Simulation summary

## ScHfFe4 in P63mc, no. 186
r2SCAN results
highest magnetic moment on any atom: 2.54 μB
saturation magnetic polarisation J_s: 0.95 T
magnitude of the spin polarization at the Fermi level: 28 %
energy by which FM order is favored over the best competing order: 95 meV per magnetic atom

## strontium diazenide (SrN2) in I4/mmm, no. 139
r2SCAN+rVV10 results
highest magnetic moment on any atom: 0.26 μB
saturation magnetic polarisation J_s: 0.00 T
energy by which FM order is favored over the best competing order: -60 meV per magnetic atom

## Mn5Br12 in P1, no. 1
r2SCAN+U+rVV10 results
mean atomic volume: 27 Å^3/atom

## BaNi3O6 in P-31m
r2SCAN+U results
enthalpy of formation: -1.4 eV/atom

## K2Mn(SeO3)2 in R-3m
r2SCAN+U results
mean atomic volume: 15 Å^3/atom
experimental value: volume 15.45 Å³/atom (diffraction)

## NaYCu2O4 in P4/mmm
r2SCAN+rVV10 results
enthalpy of formation: -1.9 eV/atom

## Cu3GeO5 in P2/m
r2SCAN results
remark: the magnetic order is undecided
magnetic moment: 0.0 μB per atom

## Cu4ScCl7 in F-43m, no. 216, no spin
r2SCAN+U results
mean atomic volume: 24 Å^3/atom

## chromium(III) borate (CrBO3) in C2/m, no. 12
PBE results
mean atomic volume: 9 Å^3/atom
experimental value: CrBO3 (R-3c): volume 8.59 Å³/atom (diffraction)

## CsTl in I4/mmm, no. 139
PBE results
magnetic moment: 0.0 μB per atom

## Ti5MoSi4 in P4/m, no. 83
r2SCAN results
magnetic moment: 0.0 μB per atom

## TmPtP in P-6m2, no. 187
r2SCAN results
enthalpy of formation: -1.5 eV/atom